Simulation summary

## Ca1 Hf1 La2 O6 in P-6m2
HSE06 results
threshold energy for strong absorption (10 per micrometer): 6.007 eV
optical reflectivity at a wavelength of 589 nm: 10.91 %
real refractive index (589 nm): 1.987
extinction coefficient k at 589 nm: 0.002
real refractive index (193 nm): 2.531
extinction coefficient k at 193 nm: 0.320

## CaFeSb2 in P4/nmm
optB86b-vdW+SOC results
electronic DOS in a window of about ±0.2 eV centered on the Fermi energy: 0.711 states/eV per atom
maximum site-projected spin moment: 1.594 Bohr magnetons
max. abs. orbital moment on a single atom: 0.091 Bohr magnetons

## Cu4 La1 Mg2 Sm1 in P-6m2, -1% uniaxial strain along [0001]
PBEsol results
net magnetization: 0.75 μB/atom

## SrPbZn2O2S2 in P3m1, +2.4% uniaxial strain along [11-20]
HSE06 results
calculated smallest valence-to-conduction band gap at the same k-point: 3.318 eV
50th-percentile optical transition energy: 6.990 eV

## C$_3$H$_6$N$_6$O$_5$ in P2$_1$/c, at 1.5 GPa
rVV10 results
remark: without LO-TO splitting
highest phonon wavenumber at q = 0 (without LO–TO splitting): 3472 cm⁻¹

## MoBr3 in Pm-3m
r2SCAN results
remark: not the ground state; doubtful: the run may have ended in a false, metastable or unconverged electronic or spin state
electronic DOS in a window of about ±0.2 eV centered on the Fermi energy: 1.425 states/eV per atom
average band velocity magnitude at E$_F$: 3.367 10⁵ m/s
maximum site-projected spin moment: 0.000 Bohr magnetons

## silver(I) dicyanamide (AgC$_2$N$_3$) in Pnma
vdW-DF-cx results
calculated smallest valence-to-conduction band gap at the same k-point: 3.693 eV

## ordered NaRbTe$_{0.5}$Se$_{0.5}$ in Imma
MACE-MPA-0 (machine-learned potential) results
lowest zone-center optical phonon frequency (negative if imaginary): 41.13 cm⁻¹

## Ag2 Ge1 S3 in Cc, +3% biaxial strain in the (001) plane
optB86b-vdW results
calculated E$_g$: 0.33 eV
measured: Ag2 Ge1 S3 (Cmc21): optical gap = 2.04 eV (extrapolated as for an indirect gap, at an unstated temperature, by diffuse reflectance, on a polycrystalline sample)

## Al1 Pd5 in Cmmm
PBEsol results
remark: doubtful: the average over energy may be far from the value at the Fermi level itself, and can even change the other way
electronic DOS in a window of about ±0.2 eV centered on the Fermi energy: 0.883 states/eV per atom

## Cr3 Pb3 S1 Te5 in Cm
HSE06 results
net magnetization: 1.00 μB/atom

## ordered Zn$_{0.5}$Hg$_{0.5}$S in P3m1, at 2 GPa
r2SCAN results
cell volume per atom: 22.0 A^3/atom

## Ba3 Ge1 O5 in P-43m
DD-RSH-CAM results
calculated smallest valence-to-conduction band gap at the same k-point: 5.186 eV

## Ba3MnBi2O9 in P-3m1
HSEsol results
cell volume per atom: 14.3 A^3/atom

## Al2 As1 Bi1 H2 Rb2 in Pm
HSE06 results
calculated smallest valence-to-conduction band gap at the same k-point: 1.871 eV

## calcium fluorotitanate (CaTiF$_6$) in R-3
HLE17 results
50th-percentile optical transition energy: 8.561 eV

## Mn2Co3Si in P63/mmc
optB88-vdW results
electronic DOS in a window of about ±0.4 eV centered on the Fermi energy: 1.150 states/eV per atom
spin polarization P close to the Fermi level: -39.12 %
maximum site-projected spin moment: 3.277 Bohr magnetons

## Bi1 La3 Lu1 Sb3 in Amm2, +0.75% biaxial strain in the (001) plane
HSE06 results
electronic DOS in a window of about ±0.2 eV centered on the Fermi energy: 0.072 states/eV per atom

## CuAu-ordered Ga2PAs in P-4m2
HSE06@PBE results
calculated E$_g$: 1.85 eV
measured: GaP0.5As0.5 (alloy, F-43m): band gap = 2.05 eV

## Au8 Mo1 in I4/mmm
PBEsol results
net magnetization: 0.20 μB/atom

## C2 Ga1 Pb1 Sc4 in P-6m2
r2SCAN+rVV10 results
enthalpy of formation: -0.75 eV per atom

## Co2 Mn1 Ni2 Pt5 in P2/m
r2SCAN results
remark: without LO-TO splitting
highest phonon wavenumber at q = 0 (without LO–TO splitting): 255 cm⁻¹

## Co1 Ir1 in Pm-3m
LDA results
remark: not the ground state
electronic DOS in a window of about ±0.2 eV centered on the Fermi energy: 2.066 states/eV per atom
average band velocity magnitude at E$_F$: 2.534 10⁵ m/s
spin polarization P close to the Fermi level: -36.39 %
maximum site-projected spin moment: 1.079 Bohr magnetons

## Cu1 N2 Ni7 in P4/mmm
SevenNet-l3i5 (machine-learned potential) results
remark: without LO-TO splitting
highest phonon wavenumber at q = 0 (without LO–TO splitting): 662 cm⁻¹